rocksalt scandium(III) nitride [#225], +3% biaxial strain in the (111) plane | PBEsol | minimum optical phonon frequency ω_min at the Γ point (imaginary modes negative): 243.2 cm⁻¹
Zn3GeO4 [R3m], +1% biaxial strain in the (0001) plane | r2SCAN+rVV10 | lattice parameter along the a axis: 3.323 Å | cell parameter along the c axis: 30.62 Å | theoretical density: 5.660 g/cm3 | mean nearest-neighbour distance: 1.970 Å | shortest Ge–neighbor distance in the first coordination shell: 1.947 Å | largest Ge–ligand distance in the first coordination shell: 1.992 Å
AlScN2 [#12], +3% biaxial strain in the (001) plane, other dimensions held | LDA | theoretical band-gap energy: 0.64 eV
In8N5P3 [P3m1] | PET-OMat-S (machine-learned potential) | incompressibility: 84 GPa
stishovite (silicon(IV) oxide) [#136], +0.75% shear strain between [110] and [001] | PBEsol | mean nearest-neighbour distance: 1.765 Å | shortest Si–neighbor distance in the first coordination shell: 1.763 Å | largest Si–ligand distance in the first coordination shell: 1.814 Å
TaPb2ScO6 [#25], -3% uniaxial strain along [100] | SevenNet-0 (machine-learned potential) | strain energy per atom: 4.744 meV atom⁻¹ | stress along the uniaxial loading direction (positive for tension): -2.646 GPa
L10 PtZn [P4/mmm], -1.2% biaxial strain in the (001) plane | MS2 | near-Fermi-level density of states (DOS, window half-width ≈ 0.2 eV): 0.237 states/eV per atom | mean carrier speed at the Fermi energy: 11.16 10⁵ m/s
MnTe [P63/mmc] | LDA | mean carrier speed at the Fermi energy: 2.802 10⁵ m/s | spin polarization P close to the Fermi level: -25.82 % | maximum local spin moment: 1.813 μ_B; vs expt.: MnTe (NiAs type, P63/mmc): ordered moment = 5 μB (for Mn)
Ca2OsLiO6 [#225], at 12 GPa | r2SCAN+SOC | near-Fermi-level density of states (DOS, window half-width ≈ 0.2 eV): 0.383 states/eV per atom
NiPtFeMn [#47], +1.5% uniaxial strain along [100] | PBE | lattice parameter along the a axis: 3.713 Å | b: 3.747 Å | cell parameter along the c axis: 3.773 Å | theoretical density: 11.53 g/cm3 | mean nearest-neighbour distance: 2.638 Å | shortest Fe–neighbor distance in the first coordination shell: 2.638 Å
LiKSe [#129], +1.6% uniaxial strain along [100] | PET-OMat-S (machine-learned potential) | strain energy per atom: 0.785 meV atom⁻¹ | stress along the uniaxial loading direction (positive for tension): 0.629 GPa
FeGa3 (iron trigallide) [#136], -1.2% biaxial strain in the (001) plane | PBEsol | hole conductivity effective mass (directional harmonic mean): 1.621 m_0 | strain energy per atom: 2.969 meV atom⁻¹ | average of the two in-plane principal stresses (tension taken as positive): -2.548 GPa
VZr2HfN4 [#25], spins ferromagnetic | PBEsol (remark: doubtful: it includes the strain energy of another functional's geometry) | heat of formation: -1.68 eV atom⁻¹
Sn3Co7Pd2 [#156] | PET-OMat-S (machine-learned potential) (remark: without LO-TO splitting) | ω_max(Γ): 251 cm⁻¹
α-caustic soda [#63], at 6 GPa | PBE+D3 | volume: 8.8 A^3/atom; vs expt.: NaOH (P21/m) at ambient pressure: volume = 10.98 Å³/atom (diffraction)
orthorhombic barium metatitanate | WC | theoretical band-gap energy: 2.25 eV; vs expt.: BaTiO3 (P4mm): band gap = 3.4 eV (bulk)